DFT results

Compound & Space group & Case & expt. & Method & Result \\
\hline
MgGeSe2 & No. 166 & - & - & r2SCAN meta-GGA & bulk modulus 64 GPa \\
Te7Se2 & No. 13 & (010) surface plane & - & r2SCAN meta-GGA & surface energy 0.07 J/m2 \\
ScCuAl4 & No. 123 & (001) surface plane & - & r2SCAN meta-GGA & surface energy 1.45 J/m2 \\
Ge4Mo3N9 & No. 6 & - & - & r2SCAN meta-GGA & volume 11.4 Å³/atom \\
As2O5 & No. 15 & - & - & HSE06 hybrid DFT & net magnetic moment 0.00 μB/atom \\
Hg2CdZnSe4 & I-4 & - & - & r2SCAN+rVV10 & bulk modulus 57 GPa \\
WAlGe & Fdd2 & - & - & r2SCAN meta-GGA & net magnetic moment 0.00 μB/atom \\
As2Te2S & No. 166 & - & - & HSE06+D3, of the electrons alone, at long wavelengths & birefringence 1.513; refractive index 5.687 \\
ScHf3C4 & No. 221 & - & - & r2SCAN meta-GGA & shear modulus 161 GPa; Young's modulus 389 GPa \\
CuIn2AlO5 & No. 187 & - & - & r2SCAN, of the electrons alone, at long wavelengths & birefringence 0.153; refractive index 2.068 \\
α-cristobalite SiO2 & - & - & SiO2 (phase not stated): band gap = 9.0 eV (300 K) & HSE06 hybrid DFT & theoretical band gap 7.40 eV \\
rock-salt AgBr & No. 225 & - & band gap = 2.5 eV (powder, UV-vis diffuse reflectance) & HSE06 hybrid DFT & theoretical band gap 2.04 eV \\
ThCoSi & No. 194 & (11-24) surface plane & - & r2SCAN meta-GGA & work function 3.16 eV \\
CuIn2Se3Cl & No. 8 & - & - & HSE06+D3 & volume 26.0 Å³/atom \\
Sr2Mg2Sb3 & No. 12 & - & - & r2SCAN+rVV10 & lattice thermal conductivity along a at 300 K by the Boltzmann equation in r2SCAN 1.85 W/(m K); lattice thermal conductivity along b at 300 K by the Boltzmann equation in r2SCAN 2.64 W/(m K); lattice thermal conductivity along c at 300 K by the Boltzmann equation in r2SCAN 2.15 W/(m K); free path beyond which half of the heat is carried at 300 K by the Boltzmann equation in r2SCAN 23.3 nm; mean lattice thermal conductivity with one isotope of each element at 300 K by the Boltzmann equation in r2SCAN 2.20 W/(m K); share of the heat-carrying phonons' scattering that is by four-phonon collisions at 300 K by the Boltzmann equation in r2SCAN 10.0 % \\
SrThV2O6 & No. 11 & - & - & r2SCAN+U & net magnetic moment 0.00 μB/atom \\
Ta5CN4 & Amm2 & - & - & r2SCAN, from the Fermi surface & mean plasma frequency 3.40 eV \\
KBaIn2Nb4O12 & No. 166 & - & - & r2SCAN meta-GGA & shear modulus 102 GPa; Young's modulus 259 GPa \\
NaCuS2 & No. 63 & - & - & r2SCAN meta-GGA & net magnetic moment 0.00 μB/atom \\
Sr7Y2O10 & No. 166 & gap: G0W0 & - & G0W0@r2SCAN & theoretical least direct gap by G0W0, before the exciton 5.86 eV \\
ordered Hf0.5Zr2.5N4 & No. 8 & - & - & TASK & theoretical excess of the least direct gap over the band gap in TASK 0.22 eV \\
NaLi2Ti4O8 & P-4m2 & - & - & r2SCAN meta-GGA & largest atomic moment 0.33 μB; magnetisation 0.00 T; size of the spin polarisation at Fermi level 0.00 %; lead of parallel spins over the best other order -7 meV per magnetic atom \\
YSi3O & No. 164 & temperature: 300 & - & r2SCAN meta-GGA & lattice thermal conductivity along c at 300 K by the Boltzmann equation in r2SCAN 10.42 W/(m K) \\
Rb2HgZn2GeTe6 & No. 15 & - & - & r2SCAN meta-GGA & net magnetic moment 0.00 μB/atom \\